With PBE, we obtain for CaF2-type nickel disilicide (remark: without LO-TO splitting) an ω_max(Γ) of 312 cm^-1.
Calculations on a freestanding sheet of MoS2 (moly disulfide) (uniaxial strain ε_xx = -1.5%, x ∥ shortest lattice vector) with PBEsol yield an E_vac − E_VBM of 5.9 eV.
With PBEsol, we obtain for FeB-type LaSi in Pnma (at 3 GPa) a volume of 24 A^3/atom. When LaSi (Pnma) at ambient pressure is measured, the volume is 25.16 Å³/atom (diffraction).
With PET-OMAD-S (machine-learned potential), we obtain for Ga2AlPAs2 in Cm, monoclinic a bulk modulus B_0 of 70 GPa.
With PBEsol, we obtain for pyrite-type palladium diselenide (-3% strain along the [111] axis, no transverse cell relaxation) a density of states within about 0.4 eV of the Fermi energy of 0.553 states/eV per atom, a strain energy E_s of 7.230 meV per atom and a uniaxial tensile stress (negative in compression) of -4.182 GPa.
With PW91, we obtain for W2GeSi3 in Amm2 (+1.6% biaxial strain in the (001) plane) (remark: doubtful) a density of states within about 0.2 eV of the Fermi energy of 0.115 states/eV per atom.
With MACE-MPA-0 (machine-learned potential), we obtain for CoIrAl5 in Cm, monoclinic a ΔH_f of -0.4 eV atom⁻¹.
Calculations on SnPbSeTe in P4/mmm, tetragonal with LDA yield a volume of 29 A^3/atom.
With PBE, we obtain for ordered Zr0.5Ti0.5O2 in I-4m2, tetragonal (uniaxially strained by -1.5% along [001]) a lattice parameter a of 3.938 angstrom, a c-axis length of 10.11 angstrom, a ρ of 4.302 g/cm^3, a nearest-neighbor distance averaged over all atoms of 1.995 angstrom, a d_min(Ti–first shell) of 1.974 angstrom and a longest Ti bond length in the first coordination shell of 2.001 angstrom. In experiments on unstrained Zr0.5Ti0.5O2 (orthorhombic, Pbcn), the density is 5.15 g/cm³ (theoretical density from unit cell).
Calculations on Pt in Fm-3m (+2.4% biaxial strain in the (111) plane) with LAK yield a density of states at the Fermi energy of 1.798 states/eV per atom, an average Fermi velocity of 4.105 10⁵ m/s, a strain energy E_s of 7.531 meV per atom and a mean in-plane stress σ_∥ (positive = tensile) of 3.567 GPa.
Calculations on HfPtSe4 in C2/m, monoclinic with r²SCAN+rVV10 yield a ΔH_f of -0.9 eV atom⁻¹.
With PBEsol, we obtain for Cd3Ga2O6 in R3m, rhombohedral (uniaxially strained by -3% along [11-20]) a volume of 13 A^3/atom.
Calculations on CaCu5-type YCo5 (biaxially strained by +0.75% in the (0001) plane) with PBEsol yield a lattice parameter a of 4.875 angstrom, a c-axis length of 3.874 angstrom, a ρ of 7.990 g/cm^3, a nearest-neighbor distance averaged over all atoms of 2.464 angstrom, a d_min(Y–first shell) of 2.814 angstrom and a longest Y bond length in the first coordination shell of 3.113 angstrom. Measurements on unstrained YCo5 (CaCu5 type, P6/mmm) find a density of 7.58 g/cm³. Measurements on unstrained YCo5 (P6/mmm) find a = 4.945, c = 3.958 Å (degassed, hydrogen removed).
Calculations on AlBN2 in P3m1, trigonal with HSE06@PBE yield a calculated bandgap energy of 5.3 eV.
Calculations on MnNiCo2 in P4mm, tetragonal with optB88-vdW yield a net spin moment of 0.9 Bohr magnetons per atom.
Calculations on N-phase sodium metaniobate with SevenNet-0+D3(BJ) (machine-learned potential) yield a volume of 12 A^3/atom. As measured, NaNbO3 (R3c) has a volume of 11.93 Å³/atom (84 K, diffraction).
Calculations on Pt3NiSi4 in Pm, monoclinic with RPBE yield a density of states within about 0.2 eV of the Fermi energy of 0.287 states/eV per atom.
With PBE, we obtain for Sr2NiTeO6 in I4/m, tetragonal (remark: not the ground state) a volume of 13 A^3/atom. As measured, Sr2NiTeO6 (C2/m) has a volume of 12.34 Å³/atom (diffraction).
With HSE06, we obtain for ordered Hf0.25Ti0.75O2 in C222, orthorhombic a calculated minimum vertical band gap of 3.831 eV.
With PBEsol, we obtain for KNaNiF4 in I4mm, tetragonal a ΔH_f of -2.2 eV atom⁻¹.
With MS2, we obtain for In2AsSb in P3m1 a volume of 31 A^3/atom.
With PW91, we obtain for CuPt-ordered InP0.5As0.5 in R3m, rhombohedral (biaxially strained by +1.5% in the (0001) plane) a lowest Γ-point phonon frequency excluding acoustic modes (imaginary reported as negative) of 49.01 cm^-1.
Calculations on Li2TaSbO6 in R3, rhombohedral with revPBE yield a ΔH_f of -2.0 eV atom⁻¹.
Calculations on Cd3S2Se in P3m1, trigonal (biaxially strained by -0.75% in the (0001) plane) with PBE0@PBE yield a calculated bandgap energy of 2.2 eV.